According to TM, Zr$_6$Si$_2$BC (space group C2/m, monoclinic) has a near-Fermi-level density of states (DOS, window half-width ≈ 0.2 eV) of 0.680 states/eV per atom.
Experimentally, unstrained TeO2 (P41212) has a refractive index of 2.35. At the DFT (PBEsol) level, gamma-tellurium dioxide (space group P2$_1$2$_1$2$_1$, orthorhombic) (-2% uniaxial strain along [001]) shows a strong-absorption onset (α = 10 μm⁻¹) of 3.228 eV, a reflectance at 589 nm of 20.68 %, an index of refraction at 589 nm of 2.668, an extinction coefficient κ (λ = 589 nm) of 0.000, an index of refraction at 193 nm of 2.018 and an extinction coefficient κ (λ = 193 nm) of 1.726.
At the r²SCAN+rVV10 level, CrSn$_4$C$_5$ (space group P3m1, trigonal) shows a net magnetization of 0.20 Bohr magnetons per atom.
At the MACE-MPA-0 (machine-learned potential) level, CuRh$_2$Te$_4$ (space group Fd-3m, cubic) shows a ΔH$_f$ of -0.37 eV atom⁻¹.
At the DFT (PBEsol) level, Ru$_3$CuPtNi$_7$ (space group Pmmm, orthorhombic) (on the lattice of Fe3CuPtNi7) shows a computed E$_{gap}$ of 0.00 eV.
At the DFT-LDA level, Hf$_3$Fe$_4$Al (space group R-3m, rhombohedral) shows a near-Fermi-level density of states (DOS, window half-width ≈ 0.2 eV) of 0.953 states/eV per atom.
According to PET-OMAD-S (machine-learned potential), ordered Cd$_{0.6}$Zn$_{0.4}$Se (space group I-4m2, tetragonal) has a bulk modulus of 55 GPa.
According to MACE-MPA-0+D3(BJ) (machine-learned potential), wolframite-type gallium tantalate (space group P2/c, monoclinic) (+1% biaxial strain in the (001) plane) has a mean atomic volume of 10.9 Å3/atom.
According to DFT (r2SCAN), La2Ru3CoGa4 (space group P-4m2) has a mean atomic volume of 18.4 Å3/atom.
According to DFT-LDA, Zr2NbReS8 (space group Imm2) has a near-Fermi-level density of states (DOS, window half-width ≈ 0.4 eV) of 0.325 states/eV per atom.
According to DFT (PBEsol), V5Co (space group Cmmm) has a mean atomic volume of 12.3 Å3/atom.
At the hybrid DFT (HSE06) level, Rb$_3$RhH$_6$ (space group Fm-3m, cubic) shows a ΔH$_f$ of -0.38 eV atom⁻¹.
At the DFT (r2SCAN) level, Ti3Au5 (space group P4/mmm) shows a reflectance at 589 nm of 48.61 %, an index of refraction at 589 nm of 3.397, an extinction coefficient κ (λ = 589 nm) of 2.666, an index of refraction at 193 nm of 1.418 and an extinction coefficient κ (λ = 193 nm) of 2.646.
According to DFT (PBEsol), SnSeTe (space group C2/m, monoclinic) (+0.5% biaxial strain in the (100) plane) (remark: doubtful: the average over energy may be far from the value at the Fermi level itself, and can even change the other way) has a near-Fermi-level density of states (DOS, window half-width ≈ 0.2 eV) of 0.448 states/eV per atom.
At the DFT (r2SCAN) level, Al4GaN5 (space group I-4m2) shows a mean atomic volume of 10.6 Å3/atom.
According to DFT (PBEsol), Ag$_4$InSn$_2$Sb (space group I4/mmm, tetragonal) has a ΔH$_f$ of 0.15 eV atom⁻¹.
At the DFT (PBEsol) level, ordered Ge$_{1.25}$Si$_{1.75}$C (space group Pm, monoclinic) (-1% uniaxial strain along [001]) shows a mean atomic volume of 15.4 Å3/atom.
Experimentally, unstrained BaTiSe3 (P63/mmc) has a band gap of 0.2 eV (polarised FTIR transmission). At the DFT (PBEsol) level, BaNiO3-type barium titanium selenide (-1% uniaxial strain along [0001]) shows a computed E$_{gap}$ of 0.00 eV.
According to r²SCAN+D3(BJ), C9H8INO2S (space group P-1) (at 3 GPa) (remark: without LO-TO splitting) has an ω$_{max}$(Γ) of 3176 cm-1.
At the DFT (PBEsol) level, TaCo$_2$Al$_5$ (space group I4/mmm, tetragonal) (at 6 GPa) shows a bulk modulus of 182 GPa.
At the GAM level, TiCoPtZn (space group F-43m) (on the lattice of TiCoNiZn) shows a bulk modulus of 246 GPa.
At the DFT (r2SCAN) level, InAl$_5$SbAs$_5$ (space group P3m1, trigonal) shows a ρ of 4.163 g/cm³, a mean nearest-neighbour distance of 2.486 Å, a lattice parameter along the a axis of 4.111 Å, a unit-cell edge length c of 20.34 Å and a ⟨d⟩ from the Sb site to its 4 NNs of 2.644 Å.
According to MACE-MPA-0 (machine-learned potential), antiperovskite Cu$_4$N has a bulk modulus of 143 GPa.
According to HISS, BaTiH4 (space group R-3m) has a mean atomic volume of 11.6 Å3/atom.
According to DFT (r2SCAN), TiRh4ZnCdAl (space group P4mm) (+3% uniaxial strain along [001]) has a strain averaged over the two transverse directions of -1.079 %.
At the DFT (PBEsol) level, Cu$_2$HgSiS$_3$Se (space group Cm, monoclinic) shows a lattice parameter along the a axis of 7.780 Å, a b lattice parameter of 7.759 Å, a unit-cell edge length c of 6.455 Å, a ρ of 5.622 g/cm³, a mean nearest-neighbour distance of 2.251 Å and a β angle of the conventional unit cell of 126.4 deg.
Experiment gives C (Fd-3m) a volume of 5.67 Å³/atom (303 K, diffraction). According to SCC-DFTB (tight binding), C (space group C2/m) has a mean atomic volume of 6.1 Å3/atom.
At the HSEsol level, Hf4Mo (space group R-3m) shows a computed E$_{gap}$ of 0.00 eV.
At the DFT (r2SCAN) level, ZrSi$_5$CGe$_5$ (space group P3m1, trigonal) shows a near-Fermi-level density of states (DOS, window half-width ≈ 0.4 eV) of 0.387 states/eV per atom.
At the MS-B86bl level, LuCuO$_3$ (space group R-3c, rhombohedral) (remark: doubtful: it includes the strain energy of another functional's geometry) shows a ΔH$_f$ of -1.78 eV atom⁻¹.
At the PET-OMat-S (machine-learned potential) level, V5Au7 (space group C2/m) shows a minimum optical phonon frequency ω$_{min}$ at the Γ point (imaginary modes negative) of 58.35 cm-1.
According to WC, L10 FePt (space group P4/mmm) (at 4 GPa) (remark: doubtful) has an E$_{MCA}$ (positive: easy axis, negative: easy plane) of 1.452 meV/atom.